Computed values

* Sn2HfSiO8 in Cmm2: DFT (PBEsol) lowest q = 0 optical phonon frequency ν_opt (minus sign if imaginary) 93.50 cm⁻¹, average high-frequency dielectric constant 4.500, Tr(κL)/3 at room temperature 17.76 W/(m K), average lattice thermal conductivity of the isotopically pure crystal at room temperature 18.10 W/(m K), isotropically averaged refractive index n(λ → ∞) 2.121
* Nb10CoRh in C2/m, -3% biaxial strain in the (100) plane: r2SCAN meta-GGA electronic DOS in a window of about ±0.4 eV centered on the Fermi energy 0.848 states/eV per atom, E_strained − E_unstrained 25.23 meV per atom, ⟨σ∥⟩ (tension positive) -7.721 GPa
* monoclinic ordered Al0.5Ga0.5Te in Cm, monoclinic: HISS+SOC computed band-gap energy 2.14 eV
* hexagonal V2PdN in P6_3/mmc, hexagonal, lattice parameters set to Ti2PdN values: HSE06 hybrid DFT electronic DOS in a window of about ±0.2 eV centered on the Fermi energy 0.519 states/eV per atom
* orthorhombic Co4CuAgAl2 in Cmmm, orthorhombic: r2SCAN meta-GGA magnetic moment 0.77 μB/atom
* orthorhombic LaYO3 in Pnma, at 6 GPa: r2SCAN+D3(BJ)-ATM (remark: without LO-TO splitting) highest phonon wavenumber at q = 0 (without LO–TO splitting) 644 cm⁻¹
* monoclinic Rb4H2O2BrCl in Pm, monoclinic: r2SCAN meta-GGA lowest q = 0 optical phonon frequency ν_opt (minus sign if imaginary) 40.33 cm⁻¹, average high-frequency dielectric constant 2.364, isotropically averaged refractive index n(λ → ∞) 1.538
* orthorhombic PbO in Imm2, orthorhombic, under biaxial strain of +1.6% in the (001) plane: PBEsol on HSE06 bands with spin–orbit coupling one-third of the trace of the electron mobility tensor at room temperature 56.84 cm²/(V s), electron mobility μn (avg. in strained plane, T = 300 K) 61.90 cm²/(V s), electron mobility μe normal to the strain plane at room temperature 46.72 cm²/(V s) [experiment: unstrained PbO (tetragonal, P4/nmm): electron mobility 100 cm²/(V s) (Hall mobility)]
* monoclinic Au3Sn6BiSb2 in C2/m, monoclinic: r2SCAN+SOC computed band-gap energy 0.00 eV
* hexagonal ZrPd3Si2 in P6/mmm, hexagonal: DFT (PBEsol) heat of formation -0.62 eV per atom
* tetragonal K2SrIn in P4/mmm, tetragonal: mBEEF (remark: doubtful) mean Fermi speed 2.980 10⁵ m/s
* trigonal MgHg2SSe2 in P3m1, trigonal: r2SCAN meta-GGA (remark: without LO-TO splitting) highest phonon wavenumber at q = 0 (without LO–TO splitting) 236 cm⁻¹
* rhombohedral Zr2GeC in R3m, rhombohedral: DFT (PBEsol) ΘD (elastic) 484.1 K
* rhombohedral ordered Sn0.25Si0.75 in R3m, rhombohedral, under biaxial strain of -0.8% in the (0001) plane: B1WC computed band-gap energy 0.73 eV
* cubic La4O in Pm-3m, cubic: r2SCAN+rVV10 electronic DOS in a window of about ±0.2 eV centered on the Fermi energy 1.135 states/eV per atom
* PtCo3Ge2 in P4mm: PBEsol+DMFT maximum PM-phase persistent d-shell moment 0.698 μB, max. instantaneous d moment 1.541 μB, quasiparticle mass renormalisation 1.797
* trigonal Zr3S2Se4 in P-3m1, trigonal, under biaxial strain of -1% in the (0001) plane: SCAN+rVV10 atomic volume 24.4 Å3/atom
* PtCuAg2 in P4mm: r2SCAN meta-GGA heat of formation -0.04 eV per atom
* tetragonal TiTaNbC3 in P4mm, tetragonal, lattice parameters set to VTaNbC3 values: HSE06 hybrid DFT electronic DOS in a window of about ±0.4 eV centered on the Fermi energy 0.240 states/eV per atom
* tetragonal La4Pb3GeO4 in I4mm, tetragonal: DFT (PBEsol) lowest q = 0 optical phonon frequency ν_opt (minus sign if imaginary) 32.17 cm⁻¹
* Be4Zn4S5Se3 in P3m1: DFT-LDA me* 0.25 m0
* cubic Si4C3Ge in P-43m, cubic, +1% biaxial strain in (001), no Poisson relaxation: PET-OMAD-S (machine-learned potential) E_strained − E_unstrained 2.860 meV per atom, ⟨σ∥⟩ (tension positive) 3.550 GPa
* Ruddlesden–Popper Sr3Ti2O7 in I4/mmm, +0.8% biaxial strain in the (001) plane: r2SCAN meta-GGA (remark: without LO-TO splitting) highest phonon wavenumber at q = 0 (without LO–TO splitting) 697 cm⁻¹
* orthorhombic ordered CdSe0.6Te0.4 in Imm2, orthorhombic, under biaxial strain of -0.8% in the (010) plane: HSE06 hybrid DFT computed band-gap energy 1.29 eV [experiment: CdSe0.6Te0.4 (hexagonal, P63mc): band gap 1.55 eV (film, optical absorption)]